DFT results

Formula & Space group & Case & Method & Remark & Result & observed \\
\hline
Ti$_{2}$ZrNbGe$_{2}$Si$_{6}$ & C222, no. 21 & ε$_{biax}$ = -1.6% in the (010) plane & GGA-PBEsol & - & a 4.820 Å; b lattice parameter 8.755 Å; lattice parameter c 8.292 Å; volumetric mass density 5.635 g/cm3; average nearest-neighbor distance 2.581 Å; minimum first-shell distance around Nb 2.602 Å & - \\
FePdB2 & Amm2 & on the lattice of FeNiB2 & GGA-PBE & - & average nearest-neighbor distance 1.927 Å; Pd-site bond length averaged over the 7 nearest neighbours 2.170 Å & - \\
MgHgCu & Imma, no. 74 & - & PET-MAD-S 1.6 (machine-learned potential) & without LO-TO splitting & highest optical phonon frequency at Γ 253 cm^-1 & - \\
VCrB$_{7}$C & Pm, no. 6 & ε$_{biax}$ = +0.75% in the (001) plane & WC & - & atomic volume 7 Å^3/atom & - \\
ordered In$_{0.5}$Ga$_{0.5}$N & Pmc2$_{1}$, no. 26 & uniaxial strain ε = -1.5% along [010] & GGA-PBEsol & - & a 3.357 Å; b lattice parameter 5.756 Å; lattice parameter c 5.468 Å; volumetric mass density 6.680 g/cm3; average nearest-neighbor distance 1.994 Å; minimum first-shell distance around N 1.934 Å & - \\
B$_{2}$NP & P3m1, no. 156 & uniaxial strain ε = +0.5% along [1$\bar{1}$00] & BLYP & - & E(ε) − E(0) 0.213 meV atom⁻¹; uniaxial stress (tension positive) 1.676 GPa & - \\
calcite-type BaCO$_{3}$ & - & - & PBEsol+D3 & - & theoretical E$_{g}$^dir 4.321 eV & - \\
HgZn3S2Se2 & P3m1 & - & MACE-MPA-0 (machine-learned potential) & - & second-order elastic constant C$_{44}$ 21.07 GPa; Poisson's ratio (Voigt–Reuss–Hill average) 0.316; longitudinal sound speed in the polycrystalline material 4.059 km/s; shear sound speed (polycrystalline) 2.105 km/s; Debye temperature from elastic constants 244.5 K & - \\
CdSn$_{5}$O$_{6}$ & P4mm, no. 99 & - & r2SCAN meta-GGA & - & theoretical band gap E$_{g}$ 0.2 eV & - \\
Ga3AlN4 & P-43m & +1.6% biaxial strain in the (001) plane & GGA-PBEsol & - & volumetric mass density 5.372 g/cm3; average nearest-neighbor distance 1.924 Å; minimum first-shell distance around N 1.905 Å; maximum first-shell bond length around nitrogen 1.957 Å; perpendicular strain ε$_{⊥}$ along the (001) normal -1.791 % & - \\
ordered Ba$_{1.5}$Sr$_{0.5}$ZrO$_{4}$ & Amm2, no. 38 & - & GGA-PBEsol & - & direction-averaged hole mass m$_{h}$ (harmonic mean) 1.719 m₀ & - \\
Al$_{2}$Te$_{3}$ & R3, no. 146 & under +1.5% shear between [1$\bar{1}$00] and [0001] & GGA-PBE & doubtful & direction-averaged hole mass m$_{h}$ (harmonic mean) 0.478 m₀ & - \\
ordered Sc$_{0.5}$Al$_{0.5}$N & R$\bar{3}$m, no. 166 & - & GGA-PBEsol & - & volumetric mass density 4.263 g/cm3; average nearest-neighbor distance 2.120 Å; a 3.022 Å; lattice parameter c 29.53 Å; Al-site bond length averaged over the 6 nearest neighbours 2.086 Å & - \\
WSe2 & - & sheet & r2SCAN meta-GGA & - & valence band maximum below the vacuum level 5.3 eV & - \\
HfGe$_{2}$Si$_{3}$N$_{8}$ & Pm, no. 6 & ε$_{biax}$ = +0.8% in the (100) plane & GGA-PBEsol & - & a 7.813 Å; b lattice parameter 3.070 Å; lattice parameter c 7.898 Å; volumetric mass density 5.102 g/cm3; average nearest-neighbor distance 1.783 Å; minimum first-shell distance around Hf 1.957 Å & - \\
hcp Tm & P6$_{3}$/mmc, no. 194 & uniaxial strain ε = -2% along [11$\bar{2}$0] & GGA-PBE & - & magnetic moment 1.1 μB per atom & unstrained Tm (P63/mmc): saturation moment per atom 7.14 μB (extrapolated to 0 K) \\
WN & P6$_{3}$/mmc, no. 194 & - & GGA-PBEsol & - & volumetric mass density 16.55 g/cm3; average nearest-neighbor distance 2.173 Å; a 2.823 Å; lattice parameter c 5.749 Å; W-site bond length averaged over the 6 nearest neighbours 2.173 Å & WN (phase not stated): density 15940 kg/m³ \\
RuCo2PtAl4 & Cmmm & -0.5% biaxial strain in the (001) plane & GGA-PBEsol & - & a 5.753 Å; b lattice parameter 11.45 Å; lattice parameter c 3.013 Å; volumetric mass density 8.735 g/cm3; average nearest-neighbor distance 2.506 Å; minimum first-shell distance around Ru 2.544 Å & - \\
EuAu$_{2}$Sn & Fm$\bar{3}$m, no. 225 & ε$_{biax}$ = -1.2% in the (110) plane & MACE-MPA-0 (machine-learned potential) & - & atomic volume 23 Å^3/atom & - \\
CdMnZnSe3 & Imm2 & - & PET-OMat-S (machine-learned potential) & not the ground state & atomic volume 26 Å^3/atom & - \\
wurtzite CuCl & P63mc & +0.8% uniaxial strain along [1-100] & PET-OMAD-S+D3(BJ) (machine-learned potential) & - & lowest zone-centre optic mode frequency (negative when imaginary) 18.66 cm^-1 & - \\
ZrNiAl & P$\bar{6}$2m, no. 189 & ε$_{biax}$ = -3% in the (0001) plane & GGA-PBEsol & - & a 6.610 Å; lattice parameter c 3.686 Å; volumetric mass density 6.319 g/cm3; average nearest-neighbor distance 2.561 Å; minimum first-shell distance around Ni 2.455 Å; maximum first-shell bond length around nickel 2.713 Å & unstrained ZrNiAl (P-62m): a = 6.915 Å (X-ray diffraction) \\
InS & C2/m, no. 12 & ε$_{biax}$ = +2% in the (010) plane & DFT-LDA & - & lowest zone-centre optic mode frequency (negative when imaginary) 56.68 cm^-1 & - \\
MgSnS$_{2}$ & P4/nmm, no. 129 & pressure: 4 GPa & optB88-vdW & - & theoretical band gap E$_{g}$ 0.5 eV & - \\